CsCl-type CsI
functional: optB86b-vdW
isotropic modulus of rigidity: 8.88 GPa
orientation-averaged Young's modulus: 22.0 GPa
ν (polycrystalline): 0.236
second-order elastic constant C11: 26.1 GPa
second-order elastic constant C12: 7.7 GPa
second-order elastic constant C13: 7.7 GPa
observed: shear modulus 7.4 GPa (298 K, Hill average of single-crystal elastic constants, ultrasonic), Young's modulus 18 GPa, Poisson's ratio 0.27 (cubic, 293 K, polycrystalline average calculated from single-crystal elastic data), C11 24.5 GPa (CsCl type, single crystal, 298 K), C12 6.6 GPa (cubic, single crystal, 298 K)

Be4B in P4/nmm
functional: SCAN
enthalpy of formation: -0.01 eV/atom
observed: formation enthalpy -18.8 kcal/mol (298 K)

beta-UO3 in P2_1
functional: PBEsol
volume per atom: 15.2 Å3/atom
observed: UO3 (Pm-3m): volume 18.06 Å³/atom (diffraction)

(NH4)6Sb4(SO4)3F12 in P3
functional: r2SCAN0
enthalpy of formation: -1.34 eV/atom

Zn3In2S6 in P3m1
functional: LDA
computed direct gap Eg^dir: 0.16 eV
observed: band gap 2.8 eV (optical absorption)

BaLa2In2S7 in Pbam
functional: PBE
volume per atom: 25.1 Å3/atom

NaYbP2S6 in P-1
functional: PBE0
volume per atom: 22.6 Å3/atom

HgTe in F-43m
functional: r2SCAN+rVV10
second-order elastic constant C33: 52.8 GPa
second-order elastic constant C44: 19.9 GPa
second-order elastic constant C66: 19.9 GPa
observed: C44 22.2 GPa

V2CAs in P63/mmc
functional: r2SCANh
unit cell dimension a: 3.098 Å
lattice constant c: 11.173 Å
observed: a = 3.111, c = 11.39 Å (293 K, powder XRD)

lawrencite (FeCl2) in R-3m
functional: vdW-DF-cx
spin magnetic moment of Fe: 3.41 Bohr magnetons
observed: ordered moment 4.4 μB (hexagonal, for Fe, neutron diffraction)

NaYTe4O10 in P42/nbc
functional: PBEsol
volume per atom: 16.8 Å3/atom
observed: volume 16.82 Å³/atom (298 K, diffraction)

hexagonal CuS
functional: optB86b-vdW
volume per atom: 16.9 Å3/atom
observed: volume 17.04 Å³/atom (diffraction)

SmAlO3 perovskite
functional: rVV10
remark: 4f levels left out
computed direct gap Eg^dir: 4.69 eV

Cs3Cu2I5 in Pnma
functional: r2SCAN+D3
volume per atom: 41.9 Å3/atom
observed: volume 42.57 Å³/atom (diffraction)

zircon-type ScPO4
functional: BLYP
volume per atom: 11.0 Å3/atom
observed: volume 10.50 Å³/atom (diffraction)

Ni2NbAl in Fm-3m
functional: HSEsol
unit cell dimension a: 5.894 Å
observed: a = 5.97 Å

Lu5In3 in P6_3/mcm
functional: PBEsol
volume per atom: 26.0 Å3/atom

tetragonal BiOBr
functional: r2SCAN
enthalpy of formation: -1.24 eV/atom
observed: formation enthalpy -297 kJ/mol

TbFeO3 in Pnma
functional: r2SCAN+D4
volume per atom: 11.2 Å3/atom
observed: volume 11.39 Å³/atom (diffraction)

NiTa2O6 in P42/mnm
functional: PBEsol
low-frequency dielectric constant: 31.4
observed: static permittivity 25 (ceramic, at microwave frequencies)

Tl2O in R-3m
functional: HSE06
volume per atom: 24.1 Å3/atom
observed: volume 22.51 Å³/atom (diffraction)

downeyite (SeO2)
functional: revPBE+D3
computed direct gap Eg^dir: 3.77 eV

Magnéli phase V5O9
functional: r2SCAN+rVV10
atomization energy per atom: 6.31 eV/atom

HfB2O5 in P2_1/c
functional: LAK
compression modulus: 240 GPa
observed: bulk modulus 223 GPa (single crystal, synchrotron single-crystal X-ray diffraction in a diamond anvil cell)